DFT results

formula & space group & case & method & result & experiment \\
\hline
Cr$_4$Mo$_5$ & I4/mmm, no. 139 & molybdenum-site tungsten (W$_{Mo}$) (14-fold site), doped with 6.67% tungsten & DFT-r2SCAN & density of states within about 0.4 eV of the Fermi level 0.684 states/eV per atom & - \\
Sn$_2$SrBa$_2$Sb$_4$ & C2/m, no. 12 & antimony-site germanium (Ge$_{Sb}$) (7-fold site), site fraction 1/16 & DFT-r2SCAN & density of states within about 0.4 eV of the Fermi level 0.239 states/eV per atom & - \\
Nb$_3$Te$_2$Se$_4$ & P1, no. 1 & - & rVV10 & density of states within about 0.4 eV of the Fermi level 0.791 states/eV per atom; energy of mixing from NbSe2 and NbTe2 in the R3m structure 6.096 meV/atom & - \\
GaCr$_2$N & P6$_3$/mmc, no. 194 & - & BEEF-vdW & density of states within about 0.4 eV of the Fermi level 0.951 states/eV per atom; spin polarisation near the Fermi level 10.72 %; largest spin moment on one atom 0.653 μB & ordered moment 1.56 μB (for Cr, 6 K, neutron powder diffraction) \\